Within r2SCAN, orthorhombic intermetallic WNiIr₂ (Pmma) is found to have a net moment of 0.00 μB per atom.

rhombohedral bismuth gallium oxide (BiGaO₃) (R3c) was studied in r2SCAN with spin-orbit coupling, where its band gap with spin-orbit coupling in r2SCAN equals 3.31 eV.

orthorhombic Cs1 P1 S3 (Immm) was studied in HSE06, where its computed least direct gap equals 2.99 eV.

Within r2SCAN, orthorhombic calcium cobalt nickel germanide (Ca₂Co₂NiGe₅) (Ibam) is found to have a net moment of 0.00 μB per atom.

trigonal O2 Se1 Th2 (P3̄m1) was studied in r2SCAN, where its net moment equals 0.00 μB per atom.

Within HSE06, cubic lithium copper titanium sulfide (LiCu₃TiS₄) (P4̄3m) is found to have a computed band gap of 2.57 eV. In experiments on it, the band gap is 2.23 eV (powder, diffuse reflectance).

Within r2SCAN, triclinic rubidium potassium rhodium oxide (Rb₆K₃Rh₂O₉) (P1̄) is found to have a net moment of 0.00 μB per atom.

Within r2SCAN, tetragonal Br2 Cl2 O4 Si3 (I4₁) is found to have a volume of 29.3 Å³ per atom.

cubic nickel beryllium phosphide (Ni₄Be₃P) (Im3̄m) was studied in r2SCAN, where its density equals 6.62 g/cm³, its energy above competing phases equals 41 meV/atom, its cohesive energy equals 4.60 eV/atom and its states at Fermi level equals 0.46 per eV per atom.

tetragonal Ac1 Br1 Te1 (P4/nmm) was studied in HSE06, where its computed least direct gap equals 1.46 eV.

ScAlO3 perovskite (Pnma) was studied in r2SCAN, where its shear modulus equals 131.6 GPa and its Young's modulus equals 331 GPa. In experiments on it, the shear modulus is 140 GPa (perovskite, isotropic aggregate value).

Within r2SCAN+rVV10, orthorhombic yttrium bismuth selenide (YBiSe₃) (Pna2₁) is found to have an energy of formation of -1.27 eV per atom.

Li9Sm2Tl5 (C2) was studied in r2SCAN, where its energy of formation equals -0.29 eV per atom.

Within r2SCAN+rVV10, anti-PbCl2-type Rb₂Te is found to have a computed band gap of 2.26 eV. In experiments on Rb2Te (phase not stated), the band gap is 3.3 eV.

Within r2SCAN, MgMnH3 (Pm-3m) is found to have a net moment of 0.00 μB per atom.

Within r2SCAN, NdRe2Si2 (I4/mmm) is found to have a density of 10.75 g/cm³, an energy above competing phases of 106 meV/atom and a states at Fermi level of 0.67 per eV per atom.

cubic Ge1 K1 P1 (P4̄3m) was studied in r2SCAN, where its computed band gap equals 1.04 eV.

Within HSEsol, trigonal Ba1 Ge1 O6 Te1 (P312) is found to have an energy of formation of -1.92 eV per atom.

Within r2SCAN+rVV10, K2AuSb (Cmcm) is found to have a density of 5.02 g/cm³ and a cohesive energy of 2.70 eV/atom.

tetragonal copper tungsten selenide (Cu₂WSe₄) (I4̄2m) was studied in HSE06+D3, where its volume equals 22.3 Å³ per atom.

Within r2SCAN+rVV10, trigonal silver cobalt chloride (AgCoCl₃) (P3m1) is found to have a density of 4.37 g/cm³, an energy above competing phases of 140 meV/atom and a cohesive energy of 3.19 eV/atom.

monoclinic Cl4 Mo1 N10 Tc1 (Cm) was studied in r2SCAN+rVV10, where its energy of formation equals -0.41 eV per atom.

Within r2SCAN+U, Ni3I2O12 (P-3) is found to have a largest atomic moment of 1.72 μB, a magnetisation of 0.00 T and a lead of parallel spins over the best other order of -1 meV per magnetic atom.

tetragonal bismuth gold oxide (Bi₄Au₂O₉) (P4̄2₁c) was studied in r2SCAN+rVV10, where its energy of formation equals -1.00 eV per atom.

Within r2SCAN+U, Fr2KMnO4 (P21/m) is found to have a density of 5.65 g/cm³.

Within HSE06, tetragonal silver gold iodide (AgAu₂I₃) (P4̄2₁m) is found to have a computed least direct gap of 2.17 eV.

Within r2SCAN+rVV10, cubic Cs2 I1 La1 O6 (Fm3̄m) is found to have a volume of 16.4 Å³ per atom.

rhombohedral C1 I12 Zr6 (R3̄) was studied in r2SCAN+rVV10, where its volume equals 32.5 Å³ per atom.

Within r2SCAN+U, triclinic barium manganese oxide (Ba₂MnO₃) (P1̄) is found to have a density of 5.81 g/cm³ and an energy above competing phases of 22 meV/atom.

hexagonal Li2 N5 O5 V8 (P6̄m2) was studied in HSE06, where its computed band gap equals 0.00 eV.

hexagonal niobium cobalt boride (NbCo₃B₂) (P6₄22) (ISPIN = 1) was studied in PBE, where its density equals 8.23 g/cm³, its cohesive energy equals 6.23 eV/atom and its states at Fermi level equals 0.47 per eV per atom.

K2NiPt2S4 (Fmmm) was studied in r2SCAN+rVV10, where its volume equals 22.4 Å³ per atom.